Computed values

| Crystal | Symmetry | Case | Functional | Remark | Result | experiment |
|---|---|---|---|---|---|---|
| Hf3O8Zr | Pmm2 | neutral vacant O site (site 3 of 6), 24-atom simulation cell | HSE06@PBE | - | calculated widest gap near the Fermi level 3.352 eV; calculated gap between filled and empty levels 2.172 eV | - |
| PtSi4P4 | P1 | - | CAM-B3LYP | doubtful | calculated widest gap near the Fermi level 2.915 eV; calculated gap between filled and empty levels 2.915 eV | - |
| Ga3InN4 | P-4m2 | - | DFT-HSE06 | - | calculated widest gap near the Fermi level 2.030 eV; calculated gap between filled and empty levels 2.030 eV | Ga3InN4 (alloy, P63mc): band gap 2.55 eV (film, 105 nm, 295 K, optical transmission) |
| O8PbZr3 | I-42m | neutral vacant Zr site (4-fold site), 24-atom simulation cell | DD-r2SCANH | - | calculated widest gap near the Fermi level 2.893 eV; calculated gap between filled and empty levels 2.893 eV; net spin moment of the cell 4 μB; largest spin moment on one atom 0.863 μB | - |
| Br3K | R-3m | neutral vacant Br site (4-fold site), 32-atom simulation cell | DFT-HSE06 | doubtful | calculated widest gap near the Fermi level 1.962 eV | - |
| CuInHfSe4 | Imma | neutral In vacancy, 28-atom cell | DFT-HSE06 | - | calculated widest gap near the Fermi level 0.860 eV; calculated gap between filled and empty levels 0.000 eV | - |
| AtCuO2Sr2 | R-3m | - | DFT-HSE06 | - | calculated widest gap near the Fermi level 3.301 eV; calculated gap between filled and empty levels 3.301 eV | - |
| MgO8Zn7 | I-4m2 | Cu-for-Zn substitution (site 2 of 2), 1 of 14 replaced | DFT-HSE06 | - | calculated widest gap near the Fermi level 2.404 eV; calculated gap between filled and empty levels 2.404 eV; net spin moment of the cell 1 μB; largest spin moment on one atom 0.784 μB | - |
| CdNa2O4Pb | P2/m | neutral vacant Na site (site 2 of 2), 32-atom simulation cell | LC-ωPBE | - | calculated widest gap near the Fermi level 3.044 eV; calculated gap between filled and empty levels 0.286 eV; net spin moment of the cell 1 μB; largest spin moment on one atom 0.158 μB | - |
| HfK2PbSe4 | P2/m | neutral interstitial Se, 32-atom simulation cell | WC | - | calculated widest gap near the Fermi level 0.612 eV; calculated gap between filled and empty levels 0.612 eV | - |
| In2MgSe4 | P-42m | neutral vacant In site, 28-atom simulation cell | DFT-HSE06 | - | calculated widest gap near the Fermi level 1.377 eV; calculated gap between filled and empty levels 0.000 eV; net spin moment of the cell 1 μB; largest spin moment on one atom 0.130 μB | - |
| tetragonal scheelite BiVO4 | I41/a | - | DFT-HSE06 | - | calculated widest gap near the Fermi level 3.224 eV; calculated gap between filled and empty levels 3.224 eV | - |
| As3CaSrZn2 | P-1 | neutral Zn on the Ca site, 28-atom simulation cell | HISS | - | calculated widest gap near the Fermi level 1.095 eV; calculated gap between filled and empty levels 1.095 eV | - |
| H4CdCN2OCl2 | P-1 | - | revM06 | - | calculated widest gap near the Fermi level 6.826 eV; calculated gap between filled and empty levels 6.826 eV | - |
| Hg4S3Se | P3m1 | - | HISS | - | calculated widest gap near the Fermi level 0.552 eV; calculated gap between filled and empty levels 0.552 eV | - |
| low-pressure BMg3N3 | - | Fe-for-B substitution, 1 of 8 replaced | DFT-HSE06 | - | calculated widest gap near the Fermi level 2.390 eV; calculated gap between filled and empty levels 0.000 eV; net spin moment of the cell 1 μB; largest spin moment on one atom 0.121 μB | - |
| C2Mg | P42/mnm | - | r2SCAN+SOC | - | calculated widest gap near the Fermi level 2.917 eV; calculated gap between filled and empty levels 2.917 eV | - |
| CdSe3Te4Zn6 | R3m | - | DFT-HSE06 | - | calculated widest gap near the Fermi level 0.996 eV; calculated gap between filled and empty levels 0.996 eV | - |
| CrH6Rb3 | Fm-3m | neutral vacant Rb site (12-fold site), 40-atom simulation cell | DD-r2SCANH | doubtful | calculated widest gap near the Fermi level 2.439 eV | - |
| hexagonal GaTe | - | - | HSE06+D3(BJ) | - | calculated widest gap near the Fermi level 0.601 eV; calculated gap between filled and empty levels 0.601 eV | GaTe (P63/mmc): smallest direct gap 1.45 eV (film, optical transmission) |
| stannite Cu2CdGeSe4 | I-42m | Mo substituting for Ge, 1 in 5 | DFT-HSE06 | - | calculated widest gap near the Fermi level 0.992 eV; calculated gap between filled and empty levels 0.992 eV; net spin moment of the cell 2 μB; largest spin moment on one atom 1.513 μB | undoped Cu2CdGeSe4 (tetragonal stannite, I-42m): band gap 1.2 eV (single crystal, 300 K, optical absorption) |
| Al3As4Ga | Cm | neutral Al on the As site (site 1 of 8), 32-atom simulation cell | DSH | doubtful | calculated widest gap near the Fermi level 0.370 eV; net spin moment of the cell 0.500 μB; largest spin moment on one atom 0.066 μB | undoped Ga0.25Al0.75As (alloy, F-43m): band gap 2.0 eV (300 K, indirect, Schottky barrier photoresponse) |
| cubic pyrochlore Ca2Nb2O7 | - | - | B3LYP | - | calculated widest gap near the Fermi level 3.247 eV; calculated gap between filled and empty levels 3.247 eV | Ca2Nb2O7 (phase not stated): band gap 4.3 eV (powder) |
| Al5P2AsSb2 | Cm | neutral P-on-Al antisite (next to 1 P and 3 Sb), 30-atom cell | DFT-HSE06 | - | calculated widest gap near the Fermi level 0.538 eV; calculated gap between filled and empty levels 0.538 eV; net spin moment of the cell 0.000 μB; largest spin moment on one atom 0.000 μB | - |